crystal, symmetry, system, expt., functional, result
MnRhP, P-62m, -, "saturation moment per atom 1 μB (4.2 K, magnetization)", r²SCAN, magnetic moment 0.00 μB per atom
Mo2Ir3B4, Cmmm, ISPIN = 1, -, r²SCAN, computed band gap 0.00 eV